DFT results

| crystal | space group | system | method | remark | result | expt. |
|---|---|---|---|---|---|---|
| ZrSn₂SSe₅ | P3m1 | - | SCAN | - | hole mass (harmonic mean over directions) 0.686 m_e | - |
| C₄H₁₂F₄O₂Se₂Sn₂ | P-1 | under 2 GPa pressure | rVV10 | - | volume 11 Å³/atom | - |
| ordered MgGe₀.₅Si₀.₅P₂ | I-4 | - | PET-OMat-S (machine-learned potential) | without LO-TO splitting | highest zone-center phonon frequency 450 cm-1 | - |
| ordered Ga₀.₆₂₅Al₀.₃₇₅Se₀.₆₂₅S₀.₃₇₅ | P3m1 | under 3 GPa pressure | GLLB-SC | - | hole mass (harmonic mean over directions) 0.484 m_e | - |
| γ-GaSe | R3m | at 4.5 GPa | rev-vdW-DF2 | - | volume 22 Å³/atom | GaSe (P63/mmc) at ambient pressure: volume = 24.13 Å³/atom (diffraction) |
| La₂Mo₄O₁₅ (lanthanum molybdenum oxide) | P2₁/c | under biaxial strain of +0.5% in the (001) plane | r²SCAN0+SOC | - | calculated band gap 5.7 eV | - |
| Sr₂ZnAsSb | Cmc2₁ | - | DFT-HSE06 | - | calculated band gap 0.8 eV | - |
| CoNi₃Si₄ (cobalt nickel silicide) | R3 | under biaxial strain of +2% in the (11-20) plane | DFT-r2SCAN | - | lattice constant c 7.792 Å; density 6.476 g/cm³; mean distance to the nearest neighbour 2.336 Å; shortest distance from Co to its first shell of neighbours 2.328 Å; longest distance from Co to its first shell of neighbours 2.437 Å; strain normal to the (11-20) plane -1.821 % | - |